Simulation summary

formula	symmetry	case	measured	functional	cell volume per atom [Å^3/atom]
NbMoSe2S2	P3m1	4 + 4 superlattice	-	GFN1-xTB (tight binding)	17.7
MgCu2Sn	P63/mmc	-	-	MACE-MPA-0 (machine-learned potential)	16.8
L12 Ni3Pt	Pm-3m	-	-	DFT (PBE)	12.2
FeCoNi	P3m1	-	-	DFT (PBE)	11.2
tungsten mononitride	P63/mmc	-	WN (P-6m2): volume = 10.23 Å³/atom (diffraction)	rev-vdW-DF2	10.1
hexagonal close-packed palladium	-	-	Pd (Fm-3m): volume = 14.75 Å³/atom (diffraction)	DFT (PBE)	15.4
wurtzite AlN	P63mc	-	volume = 10.43 Å³/atom (diffraction)	WC	10.5
Ni2Cu2AlIn	P3m1	2 + 2 superlattice	-	DFT (PBEsol)	13.4
Zr2Ti2NbWN6	P3m1	1 + 1 superlattice	-	PET-MAD-S 1.6 (machine-learned potential)	10.7
TiWCo4	F-43m	-	-	DFT (PBE)	12.1
Ga4SbPAs2	Pm	1 + 1 superlattice	-	PET-OMat-S (machine-learned potential)	24.6
FeCoPt4Ni2	Pmmm	1 + 1 superlattice	-	PET-OMat-S (machine-learned potential)	13.2
Hf2Zr2H7O	Pm	2 + 2 superlattice	-	DFT (PBE)	9.4
AgCuNiIn	P4/mmm	2 + 2 superlattice	-	MACE-MPA-0 (machine-learned potential)	15.3
NiFe	P-6m2	-	NiFe (P4/mmm): volume = 11.49 Å³/atom (diffraction)	SevenNet-l3i5 (machine-learned potential)	11.2
InBAl2Sb2P2	Pmm2	-	-	MACE-MPA-0 (machine-learned potential)	23.5
Ti2Cr2CN3	Cmm2	2 + 2 superlattice	-	MACE-MPA-0 (machine-learned potential)	8.8
YAl2Ge2	P-3m1	-	volume = 20.52 Å³/atom (diffraction)	DFT (PBE)	21.1
bcc wolfram	-	-	volume = 15.85 Å³/atom (298 K, diffraction)	PET-OMat-S (machine-learned potential)	16.2
InGaNAs	Pm	1 + 1 superlattice	-	MACE-MPA-0 (machine-learned potential)	19.4
Cd4TeSSe2	P3m1	3 + 3 superlattice	-	DFT (PBEsol)	28.8
ferroelectric lithium metaniobate	R3c	-	volume = 10.55 Å³/atom (diffraction)	DFT (PBE)	10.9
Fe2CoNiB4	Pm	2 + 2 superlattice	-	SevenNet-0 (machine-learned potential)	7.9
gold	I4/mmm	-	Au (Fm-3m): volume = 16.88 Å³/atom (293 K, diffraction)	DFT (PBE)	18.4
Pd2SiGe	Pmc21	1 + 1 superlattice	-	PET-OMAD-S (machine-learned potential)	15.2
HfZrTi2Ge4	Pmm2	1 + 1 superlattice	-	PET-MAD-S 1.6 (machine-learned potential)	17.3
Mg2CdAsP	Pmm2	3 + 3 superlattice	-	DFT (PBEsol)	20.3
InAl3As4	Amm2	-	-	DFT (PBEsol)	24.1
In6PNAs4	Pmm2	1 + 1 superlattice	-	PBE+D3	26.1
ZrTiCl8	P2	1 + 1 superlattice	-	MACE-MPA-0+D3(BJ) (machine-learned potential)	27.1
Pb2Sn2S2TeSe	Pm	1 + 1 superlattice	-	DFT (PBE)	29.1
disilver selenide	Fm-3m	-	Ag2Se (P212121): volume = 19.80 Å³/atom (diffraction)	DFT (r2SCAN)	21.8